First-principles data

With DFT-PBE, we obtain for ordered Zr$_{0.5}$Ti$_{0.5}$Si in Pmn2$_1$ a DOS near E$_F$ (about ±0.2 eV) of 0.293 states/eV per atom.
Calculations on CrV$_2$Cs$_3$F$_{12}$ in Amm2 with HSE03 yield a magnetic moment per atom of 0.39 μ_B/atom.
Calculations on the (100) face of D022 zirconium trialuminide (4.0 Å slab) with DFT-PBE yield an E$_{surf}$ of 1.70 J/m2.
With MACE-MPA-0 (machine-learned potential), we obtain for a neutral sulfur vacancy ($\mathrm{V_{S}}$) in ordered MoS$_{0.5}$Te$_{1.5}$ in P3m1 (pure-element reservoirs, 24-atom supercell) (remark: doubtful: it includes the strain energy of another functional's geometry) a formation energy E$_f$ of 2.88 eV.
Calculations on chlorine substituting for oxygen ($\mathrm{Cl_{O}}$) (site 3 of 3) in a sheet of SbAsO$_4$ (1 in every 16 substituted) with DFT-PBEsol yield a valence band maximum below the vacuum level of 5.47 eV.
With rigid-ion Morse (force field), we obtain for Sc$_2$O$_3$ (scandium oxide) in R$\bar{3}$c a mean atomic volume of 11.7 A^3/atom. Measurements on Sc2O3 (Ia-3) find a volume of 11.80 Å³/atom (diffraction).
Calculations on the (001) face of alpha-cristobalite silica in P4$_3$2$_1$2 (5.2 Å slab) with PBE+D3 (remark: doubtful: it includes the strain energy of another functional's geometry) yield an E$_{surf}$ of 2.14 J/m2. In experiments on SiO2 (phase not stated), the mean surface energy is 0.2577 J/m² (powder, filler surface in air, sum of dispersion and polar components, gravimetric wetting measurement).
With DFT-PBE, we obtain for MoVN$_2$ in P$\bar{3}$m1 a DOS near E$_F$ (about ±0.2 eV) of 0.494 states/eV per atom and an avg. Fermi velocity v$_F$ of 4.748 10⁵ m/s.